DFT results

| Crystal | Space group | System | measured | Functional | Remark | Result |
|---|---|---|---|---|---|---|
| HgBr2 | Cmc21, orthorhombic | - | volume 32.73 Å³/atom (diffraction) | SevenNet-l3i5+D3(BJ) (machine-learned potential) | - | mean atomic volume 32 A^3/atom |
| AlGa6Mg | P4/mmm, tetragonal | - | - | r²SCAN | - | electronic density of states near the Fermi level (within about 0.2 eV) 0.350 states/eV per atom |
| TaNb11 | Cmmm, orthorhombic | pressurized to 6 GPa | - | GGA-PBEsol | - | computed energy gap 0.0 eV |
| Ni2FeB | Pnma, orthorhombic | +1% (001) biaxial strain | - | SevenNet-0 (machine-learned potential) | - | strain energy per atom 1.338 meV atom⁻¹; mean in-plane normal stress in the tension-positive convention 2.202 GPa |
| SnCuO2 | Imma, orthorhombic | - | - | DFT-LDA | not the ground state | electronic density of states near the Fermi level (within about 0.2 eV) 0.593 states/eV per atom; largest single-site spin moment (m_max) 0.000 μB |
| Cr5Ir | P4/mmm | +3% biaxial strain in the (001) plane, other dimensions held | - | AM05 | doubtful: the smearing may have much effect on the result | total magnetic moment per atom 0.3 Bohr magnetons per atom |
| MgAu3 | I4/mmm, tetragonal | - | - | HSE | - | electronic density of states near the Fermi level (within about 0.2 eV) 0.246 states/eV per atom; ⟨vF⟩ 13.98 10⁵ m/s |
| PuGa2 | P6/mmm | - | - | MACE-MPA-0 (machine-learned potential) | - | wavenumber of the lowest-lying optical phonon at the Brillouin zone centre (negative if imaginary) 69.34 1/cm |
| B6PBi3Sb2 | P3m1, trigonal | +0.8% [1-100] uniaxial strain | - | GGA-PBEsol | - | strain energy per atom 0.612 meV atom⁻¹; uniaxial stress (tension positive) 1.396 GPa |
| GaW3C2 | P63/mmc, hexagonal | pressurized to 4 GPa | - | HSE | - | electronic density of states near the Fermi level (within about 0.4 eV) 0.467 states/eV per atom |
| C4H6N6Se3 | C2/c, monoclinic | - | - | mBEEF | doubtful: it includes the strain energy of another functional's geometry | formation energy from the elements 0.0 eV per atom |
| BaSbO3 | C2/m, monoclinic | +1.5% [001] uniaxial strain | - | GGA-PBEsol | doubtful | effective mass of electrons 0.26 m_e |
| OsNa2Cl6 | R-3, rhombohedral | -1.5% (0001) biaxial strain | - | PBEsol+SOC | - | largest single-site spin moment (m_max) 1.057 μB; maximum absolute local orbital moment 0.355 μB |
| MoC | P-6m2, hexagonal | in the unit cell of VC | - | r²SCAN | - | electronic density of states near the Fermi level (within about 0.2 eV) 0.183 states/eV per atom; ⟨vF⟩ 6.771 10⁵ m/s; Voigt–Reuss–Hill shear modulus 328.2 GPa; Young's modulus (Voigt–Reuss–Hill average) 824.7 GPa; c11 883.1 GPa; c12 366.8 GPa |
| LiSb3O4Br2 | Amm2 | -1% biaxial strain in the (100) plane | - | r²SCAN | - | mean atomic volume 17 A^3/atom |
| CoI2 | - | sheet | - | r²SCAN | - | vacuum work function 6.0 eV |
| NdSBr | P4/nmm, tetragonal | - | - | GGA-PBEsol | - | incompressibility 63 GPa |
| PtTaSe4 | P-3m1, trigonal | - | - | r2SCAN+D3(BJ) | - | mean atomic volume 22 A^3/atom |
| PF3 | Ama2 | -1.5% biaxial strain in the (100) plane | - | LC-ωPBE | - | computed energy gap 13.1 eV |
| Cd2MgF6 | P-31m, trigonal | - | - | DFT-LDA | doubtful: it relaxed to a cell whose proportions differ from the given one's by over 8% | direction-averaged hole mass mh (harmonic mean) 1.590 m_e |
| In2TlHg3Y3Mg3 | Imm2, orthorhombic | applied [010]–[001] shear of +1.5% | - | GGA-PBEsol | - | electronic density of states near the Fermi level (within about 0.4 eV) 0.328 states/eV per atom; strain energy per atom 0.413 meV atom⁻¹; shear stress 0.395 GPa |
| Zn2InSb2 | Fmm2 | - | - | DFT-LDA | - | electronic density of states near the Fermi level (within about 0.2 eV) 0.328 states/eV per atom |
| Mg3Hg2Se2Te3 | Imm2 | - | - | optPBE-vdW | - | effective mass of electrons 0.10 m_e |
| Fe4LaCaSi4 | P4/mmm, tetragonal | - | - | GGA-PBEsol | - | incompressibility 120 GPa |